* As2 Ni4 Zr1 (space group No. 136), (001) facet, 5.6 Å film: GGA-PBEsol surface energy γ 1.92 J/m^2
* WZrSi2 (space group Pmc21), (010) surface, 10.0 Å film: GGA-PBEsol work function φ 3.54 eV
* fcc Pd: GGA-PBE average volume per atom 15.5 Å³ per atom; vs measured: volume = 14.75 Å³/atom (diffraction)
* ordered W0.5Mo0.5N (space group No. 156), manganese dopant on a molybdenum site, 25% Mn: GGA-PBEsol (remark: doubtful) lattice parameter a 3.031 Å, unit-cell edge length c 5.723 Å, mean dopant–neighbour distance over the 4 closest atoms 1.806 Å, per-atom volume change ΔV/V0 -1.210 %
* rock-salt SnSb (space group No. 225), magnesium dopant on a tin site, 1 in 16: optB88-vdW electronic density of states near the Fermi level (within about 0.4 eV) 0.496 states/eV per atom
* TaWMo2P4 (space group Cm), neutral P interstitial, 24-atom cell: revTPSS electronic density of states near the Fermi level (within about 0.4 eV) 0.460 states/eV per atom
* Cu1 Li2 O8 W2 (space group No. 2): GGA-PBE lattice parameter a 5.092 Å, b 5.475 Å, unit-cell edge length c 5.972 Å, theoretical density 6.503 g/cm^3, avg. NN distance rNN 1.888 Å, average distance between Li and its 5 nearest neighbours 2.073 Å; vs measured: a = 4.962, b = 5.492, c = 5.884 Å (powder XRD, on the paper's own axes)
* Ge1 Ni1 Pt1 Si1 (space group No. 26), (010) facet, 5.9 Å film: GGA-PBEsol work function φ 4.82 eV